At the DFT-r2SCAN level, TaTlK2O4 in Fmm2 shows a cell volume per atom of 21.6 Å3/atom.
At the DFT-r2SCAN level, CuK2H3 in Cmce shows a cell volume per atom of 16.7 Å3/atom.
According to r2SCAN+U, KCuH2Se2O6Cl in P2/c has a cell volume per atom of 14.6 Å3/atom.
According to DFT-r2SCAN, RbFrSeO3 in P-3m1 has a cell volume per atom of 23.4 Å3/atom.
At the r2SCAN+U level, Ra2MnSi2O7 in P-421m shows a cell volume per atom of 16.4 Å3/atom.
At the DFT-r2SCAN level, In9Mg2Ca3 in Immm shows a cell volume per atom of 26.1 Å3/atom.
At the DFT-r2SCAN level, CaPdGa2 in Cmcm shows a cell volume per atom of 19.0 Å3/atom.
According to DFT-r2SCAN, SrSn5 in Immm has a cell volume per atom of 29.6 Å3/atom.
According to DFT-r2SCAN, IrRh6Fe in Fm-3m has a cell volume per atom of 13.7 Å3/atom.
According to r2SCAN+rVV10, C15H16ClCuN3O2 in P-1 has a cell volume per atom of 9.4 Å3/atom.
At the r2SCAN+rVV10 level, Tl3RbBr6 in P21/c shows a cell volume per atom of 34.9 Å3/atom.
According to r2SCAN+rVV10, Ni5AsSe2 in I4/mmm has a cell volume per atom of 14.4 Å3/atom.
According to DFT-r2SCAN, Al2CaSi2 in P-3m1 has a cell volume per atom of 21.1 Å3/atom. In experiments on it, the volume is 21.11 Å³/atom (diffraction).
At the DFT-r2SCAN level, RuSi2 in Cmce shows a cell volume per atom of 13.9 Å3/atom.
According to r2SCAN+rVV10, RhPt2Se6 in C2/m has a cell volume per atom of 20.1 Å3/atom.
According to DFT-r2SCAN, Ir2CaBaN2 in P-4m2 has a cell volume per atom of 18.5 Å3/atom.
According to DFT-r2SCAN, Lu6IO12 in R-3 has a cell volume per atom of 13.0 Å3/atom.
According to r2SCAN+rVV10, Np3LiNa3Se8 in R-3m has a cell volume per atom of 26.4 Å3/atom.
At the DFT-r2SCAN level, AuNb4B2S in P-6m2 shows a cell volume per atom of 14.9 Å3/atom.
At the DFT-r2SCAN level, PtCdSr2O6 in P21/c shows a cell volume per atom of 13.6 Å3/atom.
According to DFT-r2SCAN, Ga2Cu3Mg2 in C2/m has a cell volume per atom of 15.4 Å3/atom.
According to DFT-r2SCAN, AuCoSc3 in Fmmm has a cell volume per atom of 19.1 Å3/atom.
According to DFT-r2SCAN, Ra2MgB2O6 in R-3m has a cell volume per atom of 13.2 Å3/atom.
According to r2SCAN+rVV10, Pd2Te3 in Pmmn has a cell volume per atom of 28.6 Å3/atom.
According to DFT-r2SCAN, Rh5WZr6 in Immm has a cell volume per atom of 17.8 Å3/atom.
According to DFT-r2SCAN, AgCu2Y2 in P4/mbm has a cell volume per atom of 20.3 Å3/atom.
According to DFT-r2SCAN, Zn5Ag2Pt in I4/mmm has a cell volume per atom of 14.8 Å3/atom.
According to DFT-r2SCAN, ZnTl2Cs2F6 in C2/m has a cell volume per atom of 23.3 Å3/atom.
According to r2SCAN+U+rVV10, MnTlNaBr4 in P21/m has a cell volume per atom of 30.9 Å3/atom.
At the DFT-r2SCAN level, Al3Pt4NiY2 in P-4m2 shows a cell volume per atom of 17.7 Å3/atom.
According to r2SCAN+U, WGaSrO5 in C2/c has a cell volume per atom of 13.6 Å3/atom.
At the DFT-r2SCAN level, Ag5PtPd2 in Immm shows a cell volume per atom of 16.5 Å3/atom.